Al1 Sb1 in #194, +2% biaxial strain in the (0001) plane; rMS-RPBEl; volume: 23.8 Å³/atom; vs experimental value: unstrained Al1 Sb1 (F-43m): volume = 28.86 Å³/atom (diffraction)
MgCd2S3 in P-3m1, -0.5% biaxial strain in the (0001) plane; r2SCAN+D4; volume: 19.1 Å³/atom
Mo2 Nb1 Ti1 in #44; DFT-r2SCAN; volume: 16.3 Å³/atom
Al2 Ge1 Ni2 in #164; BEEF-vdW; volume: 14.0 Å³/atom